First-principles data

Crystal  Space group  Case  Theory  Remark  Result  measured
Nb6Cr2Sn  Imm2  +1.5% isotropic strain within the (001) plane  r2SCAN  -  cell length a 3.294 Å; length of lattice vector b 9.733 Å; c 9.625 Å; mass per unit volume 8.395 g/cc; ⟨dNN⟩ 2.704 Å; minimum distance from Nb to its nearest neighbors 2.611 Å  -
In6TeSe2S3  P3m1  -3% uniaxial strain along [11-20]  HSE06+D3  -  cell length a 3.995 Å; c 25.74 Å; mass per unit volume 5.098 g/cc; ⟨dNN⟩ 2.599 Å; minimum distance from In to its nearest neighbors 2.529 Å; longest center-to-vertex distance in the In coordination polyhedron 2.797 Å  -
La4N2O3  C2/m  +2.4% isotropic strain within the (001) plane  HSE06  -  cell length a 12.47 Å; length of lattice vector b 3.771 Å; c 9.294 Å; mass per unit volume 5.919 g/cc; ⟨dNN⟩ 2.410 Å; minimum distance from N to its nearest neighbors 2.330 Å  -
Fe2Mo  P63/mmc  -  PBEsol  doubtful  cell length a 4.612 Å; c 7.634 Å; mass per unit volume 9.807 g/cc; ⟨dNN⟩ 2.413 Å; minimum distance from Fe to its nearest neighbors 2.251 Å; longest center-to-vertex distance in the Fe coordination polyhedron 2.361 Å  a = 4.745, c = 7.734 Å (MgZn2 type, X-ray diffraction)
Mo3VTe8  Imm2  -  r2SCAN+rVV10  -  cell length a 3.556 Å; length of lattice vector b 28.05 Å; c 6.167 Å; mass per unit volume 7.339 g/cc; ⟨dNN⟩ 2.705 Å  -
CoPt3Ni2Si3  Imm2  under uniaxial strain of +1.5% in the [001] direction  r2SCAN  -  cell length a 2.843 Å; length of lattice vector b 4.244 Å; c 19.99 Å; mass per unit volume 11.65 g/cc; ⟨dNN⟩ 2.351 Å; minimum distance from Ni to its nearest neighbors 2.244 Å  -
MnCo2Al5  I4/mmm  -  PBEsol  -  cell length a 3.851 Å; c 13.72 Å; mass per unit volume 5.023 g/cc; ⟨dNN⟩ 2.485 Å  -
SrSnO3  Imma  +1% isotropic strain within the (100) plane  HSE06  -  cell length a 5.681 Å; length of lattice vector b 8.131 Å; c 5.814 Å; mass per unit volume 6.290 g/cc; ⟨dNN⟩ 2.156 Å; minimum distance from O to its nearest neighbors 2.058 Å  unstrained SrSnO3 (orthorhombic, Pnma): density 6.56 g/cm³ (powder, X-ray density)
Nb6MoPd  Cmmm  3 GPa  r2SCAN  -  cell length a 6.455 Å; length of lattice vector b 12.90 Å; c 3.271 Å; mass per unit volume 9.266 g/cc; ⟨dNN⟩ 2.788 Å; minimum distance from Nb to its nearest neighbors 2.770 Å  -
D022 Pd3In  -  -1% isotropic strain within the (001) plane  r2SCAN  -  cell length a 4.085 Å; c 7.663 Å; mass per unit volume 11.27 g/cc; ⟨dNN⟩ 2.800 Å; minimum distance from Pd to its nearest neighbors 2.800 Å; longest center-to-vertex distance in the Pd coordination polyhedron 2.889 Å  unstrained Pd3In (I4/mmm): a = 4.1, c = 7.476 Å
PuO  R-3m  -  PBEsol  -  cell length a 3.376 Å; c 8.558 Å; mass per unit volume 15.34 g/cc; ⟨dNN⟩ 2.415 Å; minimum distance from O to its nearest neighbors 2.415 Å; longest center-to-vertex distance in the O coordination polyhedron 2.415 Å  PuO (cubic, Fm-3m): density 13.9 g/cm³ (theoretical (fully dense))
MoNbAs3  C2/m  -1.6% isotropic strain within the (100) plane  r2SCAN  -  cell length a 13.84 Å; length of lattice vector b 3.250 Å; c 9.887 Å; mass per unit volume 7.615 g/cc; ⟨dNN⟩ 2.517 Å; minimum distance from Mo to its nearest neighbors 2.495 Å  -
Au3AgIn3Sb2  I-4m2  -  r2SCAN  -  cell length a 4.723 Å; c 19.42 Å; mass per unit volume 9.864 g/cc; ⟨dNN⟩ 2.818 Å; minimum distance from Sb to its nearest neighbors 2.842 Å; longest center-to-vertex distance in the Sb coordination polyhedron 3.377 Å  -
Ca2Hf7O16  R-3  -  r2SCAN  -  cell length a 6.304 Å; c 26.29 Å; mass per unit volume 8.733 g/cc; ⟨dNN⟩ 2.086 Å  a = 6.329, c = 26.396 Å (powder, X-ray diffraction), density 8.346 g/cm³ (powder)
alpha-BeO  -  -  HSE06  -  cell length a 2.688 Å; c 4.363 Å; mass per unit volume 3.043 g/cc; ⟨dNN⟩ 1.641 Å; minimum distance from O to its nearest neighbors 1.641 Å; longest center-to-vertex distance in the O coordination polyhedron 1.649 Å  a = 2.69, c = 4.34 Å (bromellite, wurtzite type), density 3.017 g/cm³ (bromellite, wurtzite type)
C14 TiCr2  P63/mmc  -  r2SCAN  -  cell length a 4.856 Å; c 7.783 Å; mass per unit volume 6.345 g/cc; ⟨dNN⟩ 2.519 Å  a = 4.9, c = 7.927 Å (hexagonal, high-temperature form)